Crystal; Space group; Case; Functional; Remark; Result; observed
hcp Gd; P63/mmc; -; BLYP; -; bulk modulus B 33 GPa; bulk modulus 37.9 GPa (CRC handbook value)
FeB-type manganese monoboride; -; -; r²SCAN0; -; average volume per atom 9.6 A^3/atom; volume 8.58 Å³/atom (diffraction)
fluorite calcium difluoride; -; -; r²SCANh; -; E_form -4.28 eV per atom; formation enthalpy -1219.6 kJ/mol (fluorite, 298.15 K)
Fe2BP3O12; P63/m; on the r2SCAN+U structure; PBEsol+DMFT at 600 K, paramagnetic; -; calculated band gap 5.00 eV; -
double perovskite Ba2O6TaYb; -; -; PBE0; -; E_form -3.25 eV per atom; -
B3Ba5FO9; No. 62; structure relaxed at the r²SCAN level; G0W0 from PBE; -; calculated minimum vertical gap between the valence and conduction bands 6.39 eV; optical gap 5.3 eV (orthorhombic, Sr5(BO3)3F type, single crystal, 300 K, optical absorption)
chromium heminitride; No. 162; -; revPBE+D3; in its own antiferromagnetic order; magnetic moment per atom 0.00 Bohr magnetons per atom; -
C15 LuRh2; Fd-3m; -; vdW-DF2; -; magnetic moment per atom 0.00 Bohr magnetons per atom; -
calcite-type FeBO3; R-3c; -; PBE+U; -; average volume per atom 9.3 A^3/atom; volume 8.95 Å³/atom (diffraction)
KV4O10; Cmcm; -; RPBE; "it relaxed far from the starting structure; without LO-TO splitting"; highest phonon wavenumber at q = 0 (without LO–TO splitting) 1033 cm-1; -
yttrium trichloride; No. 12; -; PBE; -; "lattice constant a 6.988 Å; unit cell dimension b 12.094 Å; c 7.195 Å; β 108.30 °"; a = 6.92, b = 11.94, c = 6.44 Å (diffraction, on the paper's own axes)
CdSiO3; P21/c; -; rev-vdW-DF2; -; "lattice constant a 7.002 Å; unit cell dimension b 7.319 Å; c 15.147 Å; β 94.75 °"; a = 6.946, b = 7.256, c = 15.07 Å (on the paper's own axes)